Simulation summary

- titania [P4$_{2}$/mnm, #136], on the lattice of SnO2: rigid-ion Morse (force field) C$_{44}$ 54.81 GPa, ν (Hill average) 0.246, polycrystalline longitudinal elastic wave velocity v$_{l}$ 7.297 km/s, shear sound speed (polycrystalline) 4.237 km/s, Debye temperature from elastic wave velocities 612.0 K [experiment: unstrained TiO2 (P42/mnm): Poisson's ratio 0.28 (296 K, purity 99.6%, sample density 4.01 g/cm3), longitudinal speed of sound 9.26 km/s (Voigt-Reuss-Hill average of measured elastic constants); unstrained TiO2 (rutile, P42/mnm): C44 125 GPa (single crystal, 293 K), transverse speed of sound 5.15 km/s (polycrystal), Debye temperature 760 K]
- phosphorus, free-standing 2D crystal, +1.6% biaxial strain in its plane: revPBE electron affinity (EA) 3.91 eV
- KNbO3 [P4mm]: TPSS volume per atom 13.4 A^3/atom [experiment: volume 12.98 Å³/atom (diffraction)]
- ordered MgS$_{0.5}$Te$_{0.5}$ [R3m, #160]: RPBE polycrystalline shear modulus in the Voigt-Reuss-Hill approximation 15.12 GPa, Hill Young's modulus E$_{H}$ 39.89 GPa, C$_{11}$ 61.02 GPa, C$_{12}$ 25.63 GPa, C$_{13}$ 22.85 GPa
- lead tetrafluorostannate [C222$_{1}$, #20], +2% biaxial strain in the (010) plane: HSE06@PBE calculated smallest direct gap 4.215 eV [experiment: unstrained PbSnF4 (fluorite, Fm-3m): band gap 3.5 eV (quenched to room temperature)]
- VTiHfN$_{3}$ [P3m1, #156], -0.8% biaxial strain in the (11-20) plane: GGA-PBE (remark: doubtful) strain along the (11$\bar{2}$0) plane normal 0.587 %
- Mn$_{3}$CrGe$_{4}$ [R3, #146], -1.2% uniaxial strain along [0001]: PET-OMat-S (machine-learned potential) ΔE vs. the undeformed cell 1.382 meV per atom, σ (uniaxial, tension positive) -2.578 GPa
- Sn$_{2}$TaS$_{3}$Se$_{3}$ [P3m1, #156]: optB88-vdW volume per atom 24.0 A^3/atom
- Al$_{2}$Mg$_{3}$O$_{6}$ [R3m, #160], -0.8% biaxial strain in the (0001) plane: rigid-ion Morse (force field) volume per atom 10.4 A^3/atom
- PdCoFe$_{2}$ [P4/mmm, #123], -1.5% biaxial strain in the (001) plane, other dimensions held: EAM (force field) ΔE vs. the undeformed cell 6.296 meV per atom, avg. in-plane stress (+ = tension) -5.610 GPa
- InBi [P4/nmm]: PBE+D3 calculated band-gap energy 0.00 eV
- cobalt monosulfide [P6$_{3}$/mmc, #194], at 2 GPa: PET-OMat-S (machine-learned potential) volume per atom 12.4 A^3/atom [experiment: CoS (P63/mmc) at ambient pressure: volume 12.66 Å³/atom (diffraction)]
- Mo$_{2}$W$_{2}$Nb [Fmmm, #69], +2% uniaxial strain along [100]: GGA-PBE calculated band-gap energy 0.00 eV
- MnCdSe$_{2}$ [Pm, #6]: r²SCAN mean bond length between the Se site and its 4 nearest neighbours 2.600 angstrom
- La2Si2O7 [Fd-3m], -1.6% uniaxial strain along [001]: MACE-MPA-0+D3(BJ) (machine-learned potential) ΔE vs. the undeformed cell 2.291 meV per atom, σ (uniaxial, tension positive) -4.067 GPa
- In$_{2}$Ag [R3m, #160]: GGA-PBEsol DOS within ~0.2 eV of E$_{F}$ 0.387 states/eV per atom, mean magnitude of the group velocity on the Fermi surface 9.747 10⁵ m/s
- Al$_{5}$In$_{2}$N$_{7}$ [I$\bar{4}$m2, #119]: PET-OMat-S (machine-learned potential) lowest ω$_{opt}$(Γ) (< 0 if imaginary) 84.04 1/cm
- ZrPtSi2 [Pmc21], +1% uniaxial strain along [010]: GGA-PBEsol longest Si–X distance (X = first-shell neighbor) 3.034 angstrom, average lateral strain -0.442 %
- manganese diiodide [C2/m, #12], +0.8% uniaxial strain along [010]: rev-vdW-DF2 lattice constant a 7.096 angstrom, cell parameter along the b axis 4.117 angstrom, c lattice constant 6.732 angstrom, crystallographic density D$_{x}$ 5.213 g/cm^3, mean nearest-neighbor separation 2.884 angstrom, smallest first-neighbour distance of manganese 2.884 angstrom [experiment: unstrained MnI2 (CdI2 type, P-3m1): density 5.01 g/cm³ (from X-ray lattice parameters, X-ray diffraction)]
- FeCsS$_{2}$ [Immm, #71], -1.5% biaxial strain in the (001) plane: GGA-PBE longest Fe–X distance (X = first-shell neighbor) 2.218 angstrom, strain along the (001) plane normal 1.238 %
- B11 AgZr, -1.5% biaxial strain in the (100) plane, other dimensions held: EAM (force field) (remark: without LO-TO splitting) maximum zone-center phonon frequency (no LO-TO splitting) 201 1/cm
- CdSeMoO6, sheet, +0.5% biaxial strain in its plane: r²SCAN electron affinity (EA) 5.12 eV
- Ga4Se3S [P3m1]: HSE06@PBE calculated smallest direct gap 1.670 eV
- GeTiO$_{4}$ [Cmmm, #65], on the lattice of GeSiO4: B3LYP calculated band-gap energy 3.51 eV
- ScSr2NbO6 [P4/mmm]: GGA-PBEsol polycrystalline shear modulus in the Voigt-Reuss-Hill approximation 90.05 GPa, Hill Young's modulus E$_{H}$ 227.8 GPa, C$_{11}$ 343.4 GPa, C$_{12}$ 80.77 GPa, C$_{13}$ 75.88 GPa
- Cr$_{2}$FeKO$_{8}$ [C2/m, #12], +2% biaxial strain in the (001) plane, other dimensions held: SevenNet-l3i5 (machine-learned potential) ΔE vs. the undeformed cell 3.666 meV per atom, avg. in-plane stress (+ = tension) 1.761 GPa
- gallium(III) nitride, +3.6% biaxial strain in the (11-20) plane: GGA-PBEsol ΔE vs. the undeformed cell 34.15 meV per atom, avg. in-plane stress (+ = tension) 13.04 GPa
- Cu$_{19}$Au$_{7}$Fe$_{2}$ [P4mm, #99]: GGA-PBE volume per atom 13.5 A^3/atom
- ZnCo$_{2}$Cs$_{2}$O$_{4}$ [C2/c, #15]: PBE+U net magnetic moment μ 0.00 μB/atom
- w-boron nitride, +1.12% shear strain between [1-100] and [11-20]: non-SCC DFTB (tight binding) calculated smallest direct gap 8.727 eV [experiment: BN (hexagonal (layered), P63/mmc): smallest direct gap 6.42 eV (film, 300 K, photocurrent excitation spectroscopy)]
- HfSiC2 [P63mc], +0.8% biaxial strain in the (0001) plane: r²SCAN ε$_{∞}$ (isotropic average) 10.80
- α-lithium hexahydroaluminate: GGA-PBEsol lattice constant a 7.943 angstrom, c lattice constant 9.357 angstrom, crystallographic density D$_{x}$ 1.049 g/cm^3, mean nearest-neighbor separation 1.784 angstrom, smallest first-neighbour distance of hydrogen 1.743 angstrom, longest H–X distance (X = first-shell neighbor) 2.039 angstrom [experiment: a = 8.071, c = 9.513 Å (rhombohedral, powder, hexagonal setting, quoted experimental data), density 1.02 g/cm³]